Simulation summary

Q: What does HSE06 give for the (110) face of MgAgP (F4̄3m, No. 216) (10.7 Å film)?
A: The E_vac − E_VBM is 4.46 eV.

Task: estimate the HSE12s result for the (001) surface of orthorhombic SrSnO3 (Pnma) (11.4 Å film).
Answer: E_vac − E_VBM 7.27 eV
In experiments on SrSnO3 (Pnma), the ionisation energy is 8.024 eV (film, 11 nm, in situ UPS).

Task: estimate the vdW-DF3-opt2 result for a (001) thin film of CsHg₂GaSe₄ (about 9 Å thick (on the ordered crystal's own axes), with Cd for the outermost Hg).
Answer: E_vac − E_VBM 5.69 eV

Task: estimate the PBEsol result for a sheet of TeSe2.
Answer: E_vac − E_VBM 5.53 eV

Q: What does PBEsol give for the (112̄0) face of BaTlAs (P3m1, No. 156) (9.2 Å film)?
A: The E_vac − E_VBM is 3.52 eV.

Q: What does r²SCAN+D3(BJ) give for a 2D form of ordered Hf₀.₆Zr₀.₄S₁.₈Te₀.₂ (Cm, No. 8) (1 layer)?
A: The E_vac − E_VBM is 5.49 eV.

Task: estimate the r²SCAN+D3(BJ) result for the (110) face of Rb₂NaRuF₆ (Fm3̄m, No. 225) (6.0 Å film).
Answer: E_vac − E_VBM 4.24 eV

Task: estimate the vdW-DF result for the (010) face of NbVO₅ (P2₁/m, No. 11) (7.4 Å film).
Answer: E_vac − E_VBM 6.83 eV